Computed values

LDA gives silicon ditelluride [Ibam] (biaxial ε∥ = -0.75%, (001) plane) (remark: doubtful: the gap is so narrow that the bands may be crossed or inverted) a calculated minimum vertical band gap of 0.149 eV.

r²SCANh gives Cd1 In1 P1 Te1 [R3m] a calculated minimum vertical band gap of 0.678 eV.

r2SCAN predicts that Ag2AuTlTiTe4 [P-42m] has a calculated minimum vertical band gap of 1.415 eV.

HSE06 predicts that Cd3 Hg1 Se2 Te2 [P3m1] has a calculated minimum vertical band gap of 0.654 eV and a directionally averaged hole effective mass (harmonic mean) of 0.192 m0.

PBEsol+D3 gives Mg2Cd3Se5 [I-4m2] (+1% biaxial strain in the (001) plane, other dimensions held) a calculated minimum vertical band gap of 1.354 eV.

PBEsol predicts that Cl1 Cs1 F6 [R3̄m] has a calculated minimum vertical band gap of 3.437 eV.

HSE06 gives Al1 As1 In1 P1 [Pmm2] (biaxial ε∥ = +3%, (001) plane) a calculated minimum vertical band gap of 1.782 eV.

HSEsol gives Hf1 S3 Se5 Sn3 [P3m1] (+1% uniaxial strain parallel to [112̄0]) a calculated minimum vertical band gap of 1.482 eV.

PBEsol predicts that Br2 Cl1 In2 Rb1 [I4/mmm] has a calculated minimum vertical band gap of 1.521 eV.

LDA predicts that Al1 Ga3 N4 [R3m] has a calculated minimum vertical band gap of 2.201 eV. Measurements on Al1 Ga3 N4 (alloy, P63mc) find a band gap of 3.95 eV (film, 106 nm, 300 K, spectroscopic ellipsometry).

DD-r²SCANH gives MgCdO2 [R3m] a calculated minimum vertical band gap of 2.770 eV.

GW (G₀W₀@r²SCAN) predicts that Ca3N2 [P-3m1] (+2.4% biaxial strain in the (10-10) plane) has a calculated minimum vertical band gap of 2.750 eV. As measured, unstrained Ca3N2 (α, anti-bixbyite, Ia-3) has a band gap of 1.55 eV.

HSE06 predicts that Ag1 K2 Nb1 O4 [I4̄] (using the K₂NaNbO₄ cell parameters) has a calculated minimum vertical band gap of 4.443 eV.

DD-RSH-CAM gives 2H-CuAlO2 [P63/mmc] (-3% uniaxial strain along [1-100]) a calculated minimum vertical band gap of 4.979 eV.

r²SCAN+rVV10+SOC predicts that 2H-tungsten diselenide has a calculated minimum vertical band gap of 1.395 eV. Experimentally, it has a smallest direct gap of 1.62 eV (300 K, piezoreflectance).

HSEsol predicts that S1 Sb2 Se1 Te1 [P2₁/m] (biaxial ε∥ = +2%, (010) plane) has a calculated minimum vertical band gap of 0.762 eV.

M06-SX predicts that Ag2 Ge1 Mg1 O4 [I4̄] has a calculated minimum vertical band gap of 2.527 eV.

HSE06 gives Na2AcLuS4 [P2/m] a calculated minimum vertical band gap of 3.438 eV.

HSE06 gives As1 In5 P4 [R3m] a calculated minimum vertical band gap of 1.047 eV.

HISS gives rutile (titanium dioxide) a calculated minimum vertical band gap of 4.100 eV. As measured, TiO2 (P42/mnm) has a smallest direct gap of 3.2 eV (rutile).

HSE06 predicts that Pb3O4 [Pbam] (+1.5% biaxial strain in the (100) plane) has a calculated minimum vertical band gap of 2.538 eV.

PBEsol predicts that Cs2NaIrCl6 [Fm-3m] (-0.8% uniaxial strain along [110]) has a calculated minimum vertical band gap of 1.448 eV.

RS-DDH gives BeTe [P42/mnm] (at 2 GPa) a calculated minimum vertical band gap of 2.948 eV. Experiment gives BeTe (F-43m) at ambient pressure a smallest direct gap of 4.2 eV.

HSE06 gives rock-salt zinc oxide (+3.6% [110]/[001] shear strain) a calculated minimum vertical band gap of 3.717 eV. Experimentally, unstrained ZnO (wurtzite, P63mc) has a band gap of 3.38 eV.

DD-r²SCANH predicts that stannite-type Cu₂CdSiTe₄ has a calculated minimum vertical band gap of 1.240 eV.

GW (G₀W₀@HSE06) gives Ge1 Mg2 O6 Sn1 [R3] a calculated minimum vertical band gap of 6.311 eV.

HSE06 predicts that Bi1 Ga1 O6 Se1 [P312] (using the BiGaTeO₆ cell parameters) has a calculated minimum vertical band gap of 2.894 eV.

r2SCAN predicts that Br3 K2 Na1 [I4/mmm] has a calculated minimum vertical band gap of 4.869 eV.

HSE06 gives AlBN2 [Cm] a calculated minimum vertical band gap of 4.834 eV.

evGW0@PBEsol gives K1 Rb1 Se1 [P4₂/mmc] a calculated minimum vertical band gap of 3.672 eV.

DD-r²SCANH predicts that Cl6 In2 La1 Rb1 [R3] has a calculated minimum vertical band gap of 5.702 eV.

LDA (VWN) predicts that CdI2-type hafnium disulfide (+2% uniaxial strain parallel to [11̄00]) has a calculated minimum vertical band gap of 1.611 eV.